| Compound | Symmetry | System | lab value | Method | Result |
|---|---|---|---|---|---|
| NbC | P-6m2 | on the lattice of NbN | - | rSCAN | DOS within ~0.2 eV of EF 0.690 states/eV per atom; average electron speed at the Fermi level 4.223 10⁵ m/s |
| Rb2WF4Cl2 | P4/mmm | - | - | PBE | DOS within ~0.2 eV of EF 0.908 states/eV per atom |
| NbTaN2 | P-3m1 | with the lattice vectors of HfTaN2 | - | LDA | DOS within ~0.2 eV of EF 0.352 states/eV per atom; average electron speed at the Fermi level 3.951 10⁵ m/s |
| Bh CoPt | P-6m2 | - | CoPt (P4/mmm): ordered moment 1.7 μB (for Co, on a powder) | PBEsol | DOS within ~0.2 eV of EF 0.966 states/eV per atom; average electron speed at the Fermi level 3.819 10⁵ m/s; spin polarisation in the vicinity of the Fermi level -62.85 %; highest spin magnetic moment among all atomic sites 1.933 μB |